Simulation summary

| Compound | Space group | System | observed | Theory | Remark | Result |
|---|---|---|---|---|---|---|
| Ruddlesden-Popper Ba₂SnO₄ | - | +4.5% [110]/[001] shear strain | - | PBEsol | - | theoretical band gap 2.8 eV |
| orthorhombic Cr₄CoNiB₄ | Pmmm, orthorhombic | under biaxial strain of +2% in the (100) plane | - | MACE-MPA-0 (machine-learned potential) | - | volume 9 Å³/atom |
| PbGeAs2 | I-42d | at 4 GPa | - | r²SCAN | - | theoretical band gap 0.0 eV |
| tetragonal SiS₂ | I-42d, tetragonal | under 6 GPa | SiS2 (I-42d) at ambient pressure: volume 21.34 Å³/atom (diffraction) | PBEsol | - | volume 18 Å³/atom |
| triclinic SrCaMg₄Al₄N₈ | P1, triclinic | under biaxial strain of +0.75% in the (001) plane | - | HSE06 | - | theoretical smallest direct gap 3.645 eV; energy relative to the unstrained cell 1.114 meV/atom; mean in-plane stress, positive in tension 2.064 GPa |
| Pb2CdS3 | I4/mmm | - | - | SevenNet-0 (machine-learned potential) | without LO-TO splitting | highest zone-center phonon frequency 241 cm-1 |
| CsCa2BiO5 | Immm | - | - | PBEsol | - | bulk modulus 94 GPa |
| V4ZnC2As | P-6m2 | - | - | HSE06 | - | density of states within about 0.2 eV of the Fermi level 0.362 states/eV per atom |
| monoclinic Ge₂SnO₄ | C2/m, monoclinic | - | - | r²SCAN | - | density 5.429 g/cm³; mean distance to the nearest neighbour 1.951 Å; lattice constant a 14.22 Å; lattice constant b 3.154 Å; lattice constant c 4.641 Å; β of the conventional cell 105.6 ° |
| Sr3MnO | Pm-3m | - | - | HSE06 | doubtful: it includes the strain energy of another functional's geometry | formation energy -1.0 eV/atom |
| tetragonal Y₂Ni₃TlGe₄ | P-4m2, tetragonal | - | - | vdW-DF-cx | - | density of states within about 0.2 eV of the Fermi level 0.354 states/eV per atom |
| beta-cristobalite SiO₂ | I-42d, tetragonal | - | SiO2 (amorphous, fused silica): bulk modulus 36.6 GPa | BEEF-vdW | - | bulk modulus 29 GPa |
| tetragonal AgCo₄ | I4/m, tetragonal | under biaxial strain of +3% in the (001) plane | - | PBEsol | - | lattice constant a 5.843 Å; lattice constant c 3.460 Å; density 9.660 g/cm³; mean distance to the nearest neighbour 2.465 Å; shortest distance from Ag to its first shell of neighbours 2.571 Å; longest distance from Ag to its first shell of neighbours 2.627 Å |
| hexagonal Fe₆BSi₂ | P-62m, hexagonal | - | - | SOGGA | - | density of states within about 0.2 eV of the Fermi level 0.615 states/eV per atom; spin polarisation near the Fermi level -37.34 %; largest spin moment on one atom 2.144 μB |
| orthorhombic Tl₂MgFCl₃ | Immm, orthorhombic | - | - | PBEsol | - | mean electron effective mass 0.36 m_e |
| tetragonal MgScAl₆ | P4/mmm, tetragonal | under biaxial strain of +1% in the (001) plane | - | rev-vdW-DF2 | - | volume 18 Å³/atom |